First-principles data

inverse Heusler Fe2CoSi / DFT-PBEsol / mean atomic volume: 11 Å^3/atom
tetragonal PbTiO3 (P4mm) / HSEsol / mean atomic volume: 13 Å^3/atom; vs measured: volume 12.68 Å³/atom (298 K, diffraction)